Calculated properties

We ran HSE06@PBE on Si3Ge in P-4m2, #115 and found that its theoretical energy band gap is 0.9 eV.

We ran HSE06@PBE on the (010) surface of HfSnO4 in Cmmm (13.6 Å film) and found that its theoretical energy band gap is 3.7 eV.

When TiPBr in P3m1, #156 is calculated with hybrid DFT (HSE06), the theoretical energy band gap is 1.9 eV.

When a freestanding sheet of cadmium chloride CdCl2 in R-3m, #166 (5 layers) is calculated with PBE+D3(BJ), the theoretical energy band gap is 3.5 eV. Experiment gives bulk CdCl2 (R-3m) a band gap of 6.4 eV (single crystal, near-normal-incidence reflectance).

When Y7InO12 in Pm is calculated with revPBE, the theoretical energy band gap is 3.1 eV.

We ran DFT (PBEsol) on a (010) slab of LiB2C4 in Amm2, #38 (7.9 Å film) and found that its theoretical energy band gap is 0.0 eV.

When a freestanding sheet of WSeS is calculated with DFT (PBE), the theoretical energy band gap is 1.8 eV.

We ran r2SCAN+D4 on a (100) slab of indium aluminum antimonide InAl2Sb3 in I-4m2, #119 (8.9 Å film) and found that its theoretical energy band gap is 1.0 eV.

We ran DFT (r2SCAN) on the (010) surface of SrSnS2 in P21/c (17.5 Å film) and found that its theoretical energy band gap is 1.9 eV.

We ran DFT (r2SCAN) on BaPbSr2Hf4O12 in I4/mmm, #139 and found that its theoretical energy band gap is 3.9 eV.

When a (100) slab of beta-NaFeO2-type ZnGeN2 (13.6 Å film) is calculated with HSE06@PBE, the theoretical energy band gap is 2.4 eV. Measurements on bulk ZnGeN2 (Pna21) find a band gap of 3.2 eV.

When the (100) surface of Si3CGe2 in I-4m2 (7.3 Å film) is calculated with DFT (PBE), the theoretical energy band gap is 0.0 eV.

When a (11-20) slab of CuPt-ordered Ga2PAs (4.0 Å film) is calculated with HSE06@PBE, the theoretical energy band gap is 2.4 eV. Experiment gives bulk Ga2PAs (alloy, F-43m) a band gap of 2.0 eV (300 K).

When Sc2Pb4NbBiO12 in Pmm2, #25 is calculated with SCAN, the theoretical energy band gap is 1.1 eV.

When the (010) surface of SiO2 in Pna21 (10.6 Å film) is calculated with hybrid DFT (HSE06), the theoretical energy band gap is 5.5 eV. Measurements on bulk SiO2 (quartz, P3121) find a band gap of 9.3 eV (single crystal, 298 K, indirect).

When a (010) slab of PdNiGeSi in Pmn2_1, #31 (16.6 Å film) is calculated with PBE+rVV10L, the theoretical energy band gap is 0.0 eV.

We ran optB88-vdW on Ga2TeSe in R3m, #160 and found that its theoretical energy band gap is 0.3 eV. Experiment gives GaTe0.5Se0.5 (alloy, monoclinic, C2/m) a band gap of 1.8 eV (nanostructure, photoluminescence).

We ran PBE+D3 on LiAg2 in P-3m1 and found that its theoretical energy band gap is 0.0 eV.

When a freestanding sheet of titanium tin selenide TiSnSe4 in C2/m, #12 (1 layer) is calculated with rev-vdW-DF2, the theoretical energy band gap is 0.0 eV.

We ran PBE0@PBE on a sheet of PbBr2 in P-3m1 (1 layer) and found that its theoretical energy band gap is 4.4 eV. When bulk PbBr2 (Pnma) is measured, the band gap is 4.1 eV (8 K, two-photon excitation spectroscopy).

We ran DFT (r2SCAN) on the (11-20) surface of Pb4CdSTe4 in R3m (8.8 Å film) and found that its theoretical energy band gap is 1.3 eV.

We ran GW (G0W0 from PBE) on 3R-MoSe2 in R3m, #160 and found that its theoretical energy band gap is 1.1 eV. Experiment gives MoSe2 (3-layer polytype, R3m) an optical gap of 1.4 eV (nanostructure, 2 layers, 4 K, photoluminescence).

When the tantalum tungsten carbide TaW3C4 in Pm-3m, #221 is calculated with DFT (PBEsol), the theoretical energy band gap is 0.0 eV.

When a (11-20) slab of Sn2GeSeTe2 in P3m1, #156 (6.4 Å film) is calculated with optB86b-vdW, the theoretical energy band gap is 0.6 eV.